Computed values

formula	symmetry	system	theory	remark	result	observed
WSi8 (tungsten silicide)	No. 139	fixed WAl8 cell	PBEsol	-	density of states within about 0.2 eV of the Fermi level 0.415 states/eV per atom	-
Co5Mn2	C2/m	on the lattice of Co5Pd2	PBEsol	-	density of states within about 0.2 eV of the Fermi level 1.833 states/eV per atom; spin polarisation near the Fermi level -0.44 %	-
MnP-type MoAs	Pnma	+1% biaxial strain in the (001) plane	HSE06	-	density of states within about 0.2 eV of the Fermi level 0.362 states/eV per atom; energy relative to the unstrained cell 2.818 meV/atom; mean in-plane stress, positive in tension 2.708 GPa	-
TiCoNi2Ge2	P4mm	on the lattice of TiPdNi2Ge2	HISS	-	density of states within about 0.2 eV of the Fermi level 0.288 states/eV per atom; spin polarisation near the Fermi level -26.90 %; largest spin moment on one atom 2.457 μB	-
intermetallic TiMo2Al2	No. 127	under biaxial strain of -1.2% in the (110) plane	PBEsol	-	density of states within about 0.2 eV of the Fermi level 0.389 states/eV per atom; energy relative to the unstrained cell 5.168 meV/atom; mean in-plane stress, positive in tension -4.603 GPa	-
Nb2AlN (niobium aluminum nitride)	No. 194	under biaxial strain of -1.2% in the (10-10) plane	r2SCAN	-	density of states within about 0.2 eV of the Fermi level 0.254 states/eV per atom; energy relative to the unstrained cell 4.511 meV/atom; mean in-plane stress, positive in tension -4.462 GPa	-
intermetallic TiMnFe4	No. 216	applied [001]–[110] shear of +2.25%	PBEsol	-	density of states within about 0.2 eV of the Fermi level 0.852 states/eV per atom; spin polarisation near the Fermi level 16.28 %; largest spin moment on one atom 3.184 μB; energy relative to the unstrained cell 2.133 meV/atom; shear stress 2.522 GPa	-
Nb4Ru5Al	P4/mmm	-	LDA	-	density of states within about 0.2 eV of the Fermi level 0.911 states/eV per atom	-
TiSn2S2Te2Se2	No. 12	under biaxial strain of -1% in the (100) plane	r2SCAN+D3(BJ)	doubtful	density of states within about 0.2 eV of the Fermi level 0.245 states/eV per atom	-
intermetallic Ni2AuSn	No. 216	-	r2SCAN	-	density of states within about 0.2 eV of the Fermi level 0.583 states/eV per atom; mean Fermi velocity 6.178 10⁵ m/s	-
intermetallic Co3Al2	No. 123	-	MGGAC	-	density of states within about 0.2 eV of the Fermi level 0.475 states/eV per atom; spin polarisation near the Fermi level -42.12 %; largest spin moment on one atom 2.138 μB	-
intermetallic NdCuGa3	No. 107	-	r2SCAN	-	density of states within about 0.2 eV of the Fermi level 0.618 states/eV per atom; spin polarisation near the Fermi level 52.85 %; largest spin moment on one atom 3.186 μB	ordered moment 2.33 μB (single crystal, for Nd, 0.3 K, single-crystal neutron diffraction)
SiTe3	P4/mmm	-	HSE06	doubtful	density of states within about 0.2 eV of the Fermi level 0.337 states/eV per atom; mean Fermi velocity 13.23 10⁵ m/s	-
intermetallic CoRuCuAl2	No. 99	applied [001]–[100] shear of +5.4%	HSE06	-	density of states within about 0.2 eV of the Fermi level 0.482 states/eV per atom	-
PtPd2Ni6	C2/m	-	r2SCAN	-	density of states within about 0.2 eV of the Fermi level 1.170 states/eV per atom; spin polarisation near the Fermi level -77.21 %; largest spin moment on one atom 0.840 μB	-
VHfTaTe6 (vanadium hafnium tantalum telluride)	No. 146	-	r2SCAN+D3(BJ)	-	density of states within about 0.2 eV of the Fermi level 0.385 states/eV per atom; spin polarisation near the Fermi level 35.96 %; largest spin moment on one atom 2.023 μB	-